First-principles data

Calculations on InBSbAs in R3m with DFT (r2SCAN) (remark: without LO-TO splitting) yield a maximum zone-center phonon frequency (no LO-TO splitting) of 699 cm⁻¹. With DFT (PBEsol), we obtain for NbTaCo2 in P4/mmm an average Fermi velocity of 2.492 10⁵ m/s and a highest spin magnetic moment among all atomic sites of 1.316 μ_B. With PET-MAD-S 1.6 (machine-learned potential), we obtain for Be3Cd4SeTe6 in Cm (remark: without LO-TO splitting) a maximum zone-center phonon frequency (no LO-TO splitting) of 464 cm⁻¹. Calculations on a freestanding sheet of Bi3SbTe6 with HSE06@PBE yield a theoretical lowest direct bandgap of 1.602 eV. With rev-vdW-DF2, we obtain for MoTaSe4 in #187 a near-Fermi-level density of states (DOS, window half-width ≈ 0.2 eV) of 0.441 states/eV per atom. Calculations on GaInAsSb in #12 (at p = 4 GPa) with PET-OMAD-S (machine-learned potential) yield a volume per atom of 21.3 A^3/atom. With DFT (r2SCAN), we obtain for Li5Cu2Ni5O12 in #5 a highest spin magnetic moment among all atomic sites of 1.520 μ_B. Calculations on Na3AgO in Pm-3m (-1.6% biaxial strain in the (001) plane) with DFT (PBEsol) yield a frequency of the lowest Γ-point optical mode (negative values denote imaginary frequencies) of 88.46 cm⁻¹. When unstrained SnGa4Se7 (Pc) is measured, the volume is 26.25 Å³/atom (293 K, diffraction). Calculations on SnGa4Se7 in #7 (-0.5% strain applied along the [001] axis) with PET-OMAD-S (machine-learned potential) yield a volume per atom of 26.1 A^3/atom. With DFT (PBE), we obtain for YAl3B2N6 in #156 a hole effective mass mh* harmonically averaged over directions of 1.615 m0. Experimentally, unstrained KTaO3 (perovskite, Pm-3m) has a band gap of 3.5 eV (approximate). With DFT (PBE), we obtain for KTaO3 in Pm-3m (-1.5% uniaxial strain along [111]) a theoretical electronic band gap of 2.07 eV. Calculations on Mg6SiSnGe in #44 ((010) plane strained biaxially by +1.6%) with SCAN yield a theoretical electronic band gap of 0.21 eV. With DFT (PBEsol), we obtain for CaPb2Zr3O9 in Amm2 an a of 12.30 Å, a unit-cell edge length b of 5.818 Å, a cell length c of 5.998 Å, a ρ of 6.748 g/cm^3, an average distance from each atom to its closest neighbor of 2.082 Å and a shortest Pb–X distance (X in the first shell) of 2.335 Å. With HSE06@PBE, we obtain for Rb2Zn3N2Te in #191 a theoretical lowest direct bandgap of 1.455 eV. With PBE+D3(BJ), we obtain for Zn5Se3Te2 in #44 an electron band mass of 0.09 m0. Experimentally, AlTaO4 (C2/m) has a volume of 11.73 Å³/atom (diffraction). With DFT (PBE), we obtain for AlTaO4 in #36 a volume per atom of 12.3 A^3/atom. Calculations on KHF2 in I4/mcm with HSE06@PBE yield a theoretical lowest direct bandgap of 9.798 eV. With DFT (PBE), we obtain for Pd2RuIrGe2 in #187 (remark: doubtful: it includes the strain energy of another functional's geometry) an E_form of -0.17 eV/atom. With PET-OMat-S (machine-learned potential), we obtain for CoNi4Si10 in #166 ((0001) plane strained biaxially by +2.4%) an energy difference ΔE with respect to the unstrained lattice of 10.49 meV atom⁻¹ and an average in-plane normal stress (+ tensile, − compressive) of 5.391 GPa. Measurements on unstrained WO3 (P21/c) find a volume of 13.24 Å³/atom (diffraction). With DFT (PBEsol), we obtain for ReO3-type WO3 ((001) plane strained biaxially by +2%) a volume per atom of 14.3 A^3/atom. With DFT (PBEsol), we obtain for Mg3Cd2O5 in I4/mmm (-1.2% biaxial strain in the (100) plane) a volume per atom of 11.0 A^3/atom. With PET-OMat-S (machine-learned potential), we obtain for Ti3SnC4 in P-43m an E_form of 0.10 eV/atom. With DFT-LDA, we obtain for MoReSe4 in #187 (remark: doubtful: it includes the strain energy of another functional's geometry) an E_form of -0.42 eV/atom. With DFT (PBE), we obtain for NaLiS2 in #156 (P3m1 ordering, 75% unlike pairs) a ρ of 1.968 g/cm^3, an average distance from each atom to its closest neighbor of 2.460 Å, an a of 4.227 Å and a cell length c of 20.52 Å. Calculations on B3PAsSb in Imm2 with DFT-LDA yield an E_form of 0.06 eV/atom. Calculations on GeBi3SbS7 in P3m1 (-3% biaxial strain in the (0001) plane) with rev-vdW-DF2 yield a lattice strain Δd/d0 of the (0001) planes of 3.011 %. With SevenNet-0+D3(BJ) (machine-learned potential), we obtain for NaMgAs in #129 (under biaxial strain of +2.4% in the (001) plane, other dimensions fixed) (remark: without LO-TO splitting) a maximum zone-center phonon frequency (no LO-TO splitting) of 270 cm⁻¹. With optB88-vdW, we obtain for ZrWMo2S8 in #25 (+1% strain applied along the [100] axis) a theoretical electronic band gap of 0.00 eV. With DFT (r2SCAN), we obtain for Ca2ZrSnO6 in #225 a volume per atom of 13.5 A^3/atom. With PET-OMAD-S (machine-learned potential), we obtain for TaNbSi in #156 a C44 of 86.73 GPa, a ν_VRH of 0.353, a polycrystalline longitudinal sound velocity of 4.968 km s⁻¹, a speed of sound (shear waves, polycrystal) of 2.367 km s⁻¹ and a θD from the mean sound velocity of 306.7 K. With HSE06@PBE, we obtain for TaNbO5 in #11 (uniaxial strain ∥ [010]: -3.6%, transverse dimensions constant) a theoretical electronic band gap of 4.25 eV. Calculations on Mo3Al5 in P4/mmm with DFT-LDA yield a near-Fermi-level density of states (DOS, window half-width ≈ 0.2 eV) of 0.662 states/eV per atom.